Simulation summary

crystal	space group	system	method	remark	top zone-centre optical mode [1/cm]	observed
Ag$_5$Al	P4/mmm	uniaxial [100] strain of -0.75%	r²SCAN	without LO-TO splitting	244	-
YAgSe2	P3m1	-	PBEsol	without LO-TO splitting	209	-
W$_3$RuN$_4$	P-3m1	-	PBEsol	without LO-TO splitting	626	-
AlB$_2$	P6/mmm	uniaxial [0001] strain of -0.5%	HSE06	without LO-TO splitting	1014	unstrained AlB2 (hexagonal AlB2-type, P6/mmm): highest zone-centre phonon = 980 cm⁻¹ (Raman scattering)
Ti$_3$Ru$_3$GeSi$_2$	P-62m	-	PBEsol	without LO-TO splitting	419	-
RbTlHfF6	P312	on the lattice of CsTlHfF6	PBEsol	without LO-TO splitting	556	-
Ga$_7$P$_2$As$_2$Sb$_3$	I-4m2	-	r²SCAN	without LO-TO splitting	342	-
PbTa2O6	C2/m	-	r²SCAN	without LO-TO splitting	838	-
Pb$_6$CdSTe$_6$	R3m	+1.5% biaxial strain parallel to (0001)	HSE06	without LO-TO splitting	185	-
beta-W	-	+0.75% biaxial strain parallel to (001)	HSE06	without LO-TO splitting	249	-
Cd2Sn2AsP2Sb	C2	-	PET-OMat-S (machine-learned potential)	without LO-TO splitting	294	-
Pb$_6$S$_3$SeTe$_2$	C2/m	-	r²SCAN	without LO-TO splitting	185	-
NaLiAg2HfS4	P-42m	-	r²SCAN	without LO-TO splitting	437	-
AsOF	P-1	at a pressure of 4 GPa	rVV10	without LO-TO splitting	631	-
CuGePS	R3m	-	PBEsol	without LO-TO splitting	397	-
ordered Sn$_{0.5}$Ge$_{0.5}$	P3m1	+1.5% biaxial strain parallel to (11-20)	MACE-MPA-0+D3(BJ) (machine-learned potential)	without LO-TO splitting	213	-
Fe$_2$P$_2$O$_7$	C2/m	-	MACE-MPA-0 (machine-learned potential)	doubtful: it relaxed to a cell whose proportions differ from the given one's by over 8%; without LO-TO splitting	1041	-
rock-salt PbSe	Fm-3m	+1% biaxial strain in the (110) plane	r2SCAN+rVV10	without LO-TO splitting	46	unstrained PbSe (NaCl type, Fm-3m): zone-centre TO phonon = 44 cm⁻¹ (77 K)
BiGaO3	Pcca	-	r2SCAN+D3(BJ)-ATM	without LO-TO splitting	743	-
Lu$_2$PdAg	P4/mmm	-	HSE06	without LO-TO splitting	122	-
ordered MgS$_{0.25}$Se$_{0.75}$	R3m	-	PBEsol	without LO-TO splitting	364	-
ordered Ge$_{0.5}$SiSn$_{0.5}$PbC$_2$	P1	uniaxial [001] strain of -0.5%	HSE06	without LO-TO splitting	751	-
NiSi2	Fm-3m	+1% uniaxial strain along [110]	MACE-MPA-0 (machine-learned potential)	without LO-TO splitting	273	-
Na$_2$NiO$_2$	P-3m1	-	r²SCAN	without LO-TO splitting	450	-
La$_2$PtTe	R-3m	-	HSE03	without LO-TO splitting	141	-
Ga$_4$NP$_2$Sb	R3m	fixed Ga$_4$NP$_2$As cell	SevenNet-l3i5 (machine-learned potential)	without LO-TO splitting	473	-
Hf$_2$ZrN	Cmmm	uniaxial [010] strain of -1.2%	HSE06	without LO-TO splitting	637	-
ordered LaAl$_{0.5}$Ga$_{0.5}$	Amm2	fixed La$_2$AlSi cell	MACE-MPA-0 (machine-learned potential)	without LO-TO splitting	231	-
Mo$_2$CuAl	P4/mmm	fixed Ti$_2$CuAl cell	SOGGA11	without LO-TO splitting	285	-
LiCo$_2$P$_2$	I4/mmm	fixed MgCo$_2$P$_2$ cell	PBEsol	without LO-TO splitting	498	-
MoW$_5$	C2/m	-	PET-OMat-S (machine-learned potential)	without LO-TO splitting	245	-
Mg$_2$ScPd$_3$	P4/mmm	uniaxial [110] strain of +3%	PBEsol	without LO-TO splitting	318	-